DFT results

crystal	symmetry	case	method	remark	result	experiment
LaScAl2O6	R32	-	PBE	doubtful	conduction-band effective mass 2.35 m_e	-
Bi2ScAlO6	P4/mmm	at 4 GPa	PBE	-	lattice constant a 3.936 Å; unit cell dimension c 7.725 Å; density 8.127 g/cm^3; average nearest-neighbour interatomic distance 2.067 Å; shortest Bi–neighbor distance in the first coordination shell 2.710 Å; maximum first-shell Bi–neighbour separation r_max 2.806 Å	-
chromium orthoniobate	Cmmm	+0.75% uniaxial strain along [010]	revPBE	-	net spin moment 0.50 μB/atom	-
SnSi5	P3m1	-	PBE	doubtful: the gap is so narrow that the bands may be crossed or inverted	calculated energy gap 0.09 eV	-
W3GeSi5	Fmm2	-	WC	-	volume per atom 13.8 Å^3/atom	-
In3P2As	Imm2	-	r²SCANh+D4	-	calculated energy gap 1.21 eV	-
MnPTe3	C2/m	-	LDA	-	formation energy from the elements 0.04 eV per atom	-
sinoite (disilicon dinitride oxide)	-	at 10 GPa	PBEsol	-	lattice constant a 8.699 Å; b 5.290 Å; unit cell dimension c 4.741 Å; density 3.050 g/cm^3; average nearest-neighbour interatomic distance 1.658 Å; shortest O–neighbor distance in the first coordination shell 1.625 Å	Si2N2O (Cmc21): a = 8.871, b = 5.491, c = 4.85 Å (diffraction, on the paper's own axes); Si2N2O (orthorhombic, Cmc21) at ambient pressure: density = 2.81 g/cm³ (theoretical (full) density)